Simulation summary

## Ag2Se [P212121], +0.75% biaxial strain in the (001) plane
PET-MAD-S 1.6 (machine-learned potential) results
energy relative to the unstrained cell: 0.450 meV/atom
mean in-plane stress, positive in tension: 0.498 GPa

## GeSiO4 [Cmmm], +2% uniaxial strain along [001]
GW (G0W0@PBE) results
theoretical smallest direct gap: 5.114 eV

## α-trisilicon tetranitride [P31c], -1.6% biaxial strain in the (10-10) plane
HSE06@PBE results
theoretical smallest direct gap: 5.988 eV
measured: unstrained Si3N4 (P31c): optical gap 5.6 eV (powder, diffuse reflectance edge)

## aluminium antimonide
HSE06 hybrid DFT results
theoretical band gap: 1.77 eV
measured: band gap 1.62 eV (cubic, 298 K)

## PbZnPd₄ [P6̄m2]
r2SCAN meta-GGA results
density of states within about 0.2 eV of the Fermi level: 0.374 states/eV per atom

## AlGa₅N₆ [P31m]
HSE06@PBE results
theoretical band gap: 3.60 eV

## MnCsH₃ [Pm3̄m]
PW91 results
net magnetic moment: 0.00 μB per atom

## Nb₂Ta₂AsP₃ [C2], +1% uniaxial strain along [100]
DFT (PBE) results
energy relative to the unstrained cell: 1.753 meV/atom
uniaxial stress, positive in tension: 3.571 GPa

## 3R-WS2 [R3m]
r2SCAN+rVV10 results
theoretical band gap: 1.16 eV
measured: optical gap 2.07 eV (3R)

## δ-CuTi [P4/mmm], +3.6% uniaxial strain along [100], other dimensions held
DFT (PBEsol) results
density of states within about 0.2 eV of the Fermi level: 1.291 states/eV per atom
mean Fermi velocity: 3.713 10⁵ m/s
energy relative to the unstrained cell: 6.881 meV/atom
uniaxial stress, positive in tension: 4.493 GPa

## chalcopyrite SnCdSb₂
PET-OMAD-S (machine-learned potential) results
volume: 34.2 Å³ per atom

## ZnMn₂CdTe₄ [Cm], +1% biaxial strain in the (001) plane
MACE-MPA-0 (machine-learned potential) results
volume: 33.4 Å³ per atom